| crystal | space group | functional | volume [Å³/atom] | experimental value |
|---|---|---|---|---|
| pseudobrookite-type trititanium pentaoxide | - | r²SCAN | 11.5 | volume = 10.77 Å³/atom (diffraction) |
| CuInSe2 | Pna21 | r²SCAN | 24.6 | CuInSe2 (I-42d): volume = 24.26 Å³/atom (diffraction) |
| VHO | P4/mmm | r²SCAN | 9.4 | - |
| plumbous sulfate | Pmn21 | r2SCAN+rVV10 | 14.3 | - |
| Ca2TaVO6 | P21/c | GGA-PBE | 11.8 | - |
| Cs2LiScCl6 | Fm-3m | r²SCAN | 27.2 | Cs2LiScCl6 (R-3m): volume = 27.66 Å³/atom (diffraction) |
| Na2CaSb2 | P4/mbm | r2SCAN+rVV10 | 30.9 | - |
| CdGaAlTe4 | I-4 | r²SCAN | 33.0 | - |